DFT results

According to r2SCAN+D3(BJ), a sheet of ZrTeS4 (P2/m) (4 layers) has an ionization potential of 6.1 eV.

At the HSE06 level, the (11-20) face of TiSiC2 (R3m) (slab thickness = 4.8 Å) shows an ionization potential of 4.5 eV.

According to HSE06, a 2D sheet of GeSe (R-3m) (4-layer stack) has an ionization potential of 4.5 eV. Measurements on GeSe (orthorhombic (GeS-type, Pnma)) find an ionisation energy of 5.47 eV (photoemission).

According to TASK, the (010) face of Al3As2Sb (Pmn21) (slab thickness = 12.4 Å) has an ionization potential of 5.3 eV.